{"formula": "ordered Ga₀.₂Al₀.₈N", "sg": "Imm2, #44", "xc": "HSE06+BSE", "refractive index at 589 nm with excitons": 2.178}
{"formula": "Ga₃AlN₃P", "sg": "Cm, #8", "xc": "r2SCAN+D3(BJ)-ATM", "energy of mixing from Ga4N3P and Al4N3P in the Cm structure [meV/atom]": -4.135}
{"formula": "BiCaNa", "sg": "F-43m, #216", "xc": "PET-OMat-S (machine-learned potential)", "shear modulus (Hill average) [GPa]": 14.02, "Young's modulus (Hill average) [GPa]": 35.13, "elastic constant C11 [GPa]": 42.46, "elastic constant C12 [GPa]": 14.26, "elastic constant C44 [GPa]": 13.97, "Poisson's ratio (Hill average)": 0.253}
{"formula": "RbNaLiP", "sg": "R3m", "xc": "PBEsol", "volume [Å³ per atom]": 27.9}
{"formula": "As4SeS3Br4", "sg": "Cm", "xc": "LDA", "formation energy [eV per atom]": -0.47}
{"formula": "Zr3TiS8", "sg": "R-3m", "xc": "r²SCAN", "transverse speed of sound in a polycrystal [km/s]": 2.974, "elastic Debye temperature [K]": 345.7}
{"formula": "CoFeSi₂", "sg": "P4/mmm, #123", "xc": "r²SCAN", "formation energy [eV per atom]": -0.30}
{"formula": "IrTa₃", "sg": "Pm-3n, #223", "case": "on the lattice of Mo3Ir", "xc": "BEEF-vdW", "remark": "without LO-TO splitting", "highest zone-center phonon frequency [cm⁻¹]": 301}
{"formula": "Al₂AuTi", "sg": "P4/mmm, #123", "xc": "HISS+SOC", "density of states within about 0.2 eV of the Fermi level [states/eV per atom]": 0.327, "mean Fermi velocity [10⁵ m/s]": 6.712}
{"formula": "Hf₃Sr₂S₈", "sg": "C2/m, #12", "xc": "HSE06", "calculated band gap [eV]": 2.60}
{"formula": "Tl2CdZnF6", "sg": "P4/mmm", "xc": "r2SCAN+SOC", "formation energy [eV per atom]": -2.25}
{"formula": "Ag3SO4F", "sg": "P-43m", "case": "at 16 GPa", "xc": "PBEsol", "lowest optical phonon at the zone centre (negative if imaginary) [cm⁻¹]": -67.11}
{"formula": "hexagonal GaS", "case": "+1.12% shear strain between [1-100] and [11-20]", "xc": "rVV10", "energy relative to the unstrained cell [meV/atom]": 0.339, "shear stress [GPa]": 0.436}
{"formula": "CrB₄", "sg": "Immm, #71", "case": "-0.8% uniaxial strain along [100]", "xc": "AM05", "density of states within about 0.2 eV of the Fermi level [states/eV per atom]": 0.098}
{"formula": "Al₃PAs₂", "sg": "P3m1, #156", "case": "+2.4% biaxial strain in the (0001) plane", "xc": "PBEsol on HSE06 bands + spin-orbit coupling", "electron mobility at 300 K (mean over directions) [cm²/(V s)]": 390.9, "electron mobility at 300 K (in the strained plane, on average) [cm²/(V s)]": 439.9, "electron mobility at 300 K (normal to the strained plane) [cm²/(V s)]": 292.8, "hole mobility at 300 K (mean over directions) [cm²/(V s)]": 281.5, "hole mobility at 300 K (in the strained plane, on average) [cm²/(V s)]": 132.3, "hole mobility at 300 K (normal to the strained plane) [cm²/(V s)]": 579.8}
{"formula": "Ta₂O₅", "sg": "Cmmm, #65", "case": "+1.6% biaxial strain in the (010) plane", "xc": "PBEsol", "volume [Å³ per atom]": 14.1, "expt.": "unstrained Ta2O5 (Pmmm): volume = 12.73 Å³/atom (diffraction)"}